Calculated properties

compound; space group; case; observed; method; result
LiTmHfSe4; P4122; elements: metals; -; r2SCAN+rVV10; minimum site-exchange energy of two unlike atoms 0.17 eV
Pd5Pb3; P2/c; (011) surface; -; r2SCAN; E_vac − E_F 4.3 eV
Ba4Ce2BiNbO12; R-3; (10-14) surface; -; r2SCAN; surface energy σ 0.7 J m⁻²
InAlF6; Fm-3m; -; -; HSE06; "calculated smallest valence-to-conduction band separation at the same k-point 7.53 eV; calculated electronic band gap E_g with SOC included 7.52 eV"
yttrium diselenide; P4/nmm; -; -; r2SCAN; "ρ 5.95 g cm⁻³; E_compound − E_competing phases 43 meV per atom; cohesive energy of the solid 4.85 eV atom⁻¹; DOS(E_F) 0.13 per eV per atom"
Ba3HfSnSe4S3; P63; -; -; r2SCAN+rVV10; atomic volume 31 Å³/atom
Hf2CS2; P-3m1; -; -; r2SCAN+rVV10; total magnetic moment per atom 0.0 Bohr magnetons per atom
Fe2AlB2; P2/m; -; -; r2SCAN; "ρ 6.01 g cm⁻³; E_compound − E_competing phases 10 meV per atom; cohesive energy of the solid 5.37 eV atom⁻¹; DOS(E_F) 0.12 per eV per atom"
lithium selenoindate; Fd-3m; -; -; r2SCAN; enthalpy of formation -1.0 eV atom⁻¹
HfW2B4; Immm; (110) surface; -; r2SCAN; E_vac − E_F 4.2 eV
Ir9Zn5GaSi3; P3m1; -; -; r2SCAN; bulk elastic modulus 261 GPa
PaPtSn; F-43m; -; -; r2SCAN; "elastic shear modulus 46 GPa; Young's modulus of elasticity 121 GPa"
Hf2Ti4N5; C2/m; -; -; r2SCAN; "ρ 8.38 g cm⁻³; E_compound − E_competing phases 27 meV per atom; cohesive energy of the solid 6.84 eV atom⁻¹; DOS(E_F) 0.42 per eV per atom"
K2Hf3Pd9P7; P-6; (10-10) surface; -; r2SCAN; surface energy σ 0.8 J m⁻²
magnesium silicon arsenide; Pna21; -; MgSiAs2 (I-42d): band gap 1.83 eV; r2SCANh; "calculated smallest valence-to-conduction band separation at the same k-point 2.44 eV; ρ 3.59 g cm⁻³; E_compound − E_competing phases -20 meV per atom"
Zr2IrAl3; R-3m; (01-15) surface; -; r2SCAN; surface energy σ 2.1 J m⁻²